cubic LaFe4Sb12 (Im-3) was studied in BEEF-vdW, where its E_form equals -0.14 eV atom⁻¹.
orthorhombic cobalt monophosphide (CoP) (Pnma) was studied in rVV10, where its volume per atom equals 11.8 A^3/atom. Experimentally, it has a volume of 11.66 Å³/atom (diffraction).
diopside (calcium magnesium disilicate) (based on the r²SCAN-rVV10 crystal structure) was studied in r2SCAN, where its clamped-ion dielectric permittivity ε(∞) equals 2.86.
TlGaTe2 (I4/mcm) was studied in revTPSS, where its volume per atom equals 30.2 A^3/atom. Experiment gives it a volume of 30.48 Å³/atom (diffraction).